Experiment gives FeBr2 (P-3m1) a saturation moment per atom of 1.416 μB (in a saturating field, 4.2 K, magnetization above the metamagnetic transition at 3.15 T).
Task: estimate the DFT-PBE result for CdI2-type FeBr₂.
Answer: magnetic moment per atom 1.33 μB per atom

Q: What does DFT-HSE06 give for Cs3CoBr5 (I4/mcm)?
A: The magnetic moment per atom is 0.33 μB per atom.

Task: estimate the DFT (LDA) result for Mo₄AlS₈ (F4̄3m) (+1.5% (001) biaxial strain).
Answer: magnetic moment per atom 0.00 μB per atom

Task: estimate the DFT-r2SCAN result for RuPb2TaO6 (Fm-3m).
Answer: magnetic moment per atom 0.10 μB per atom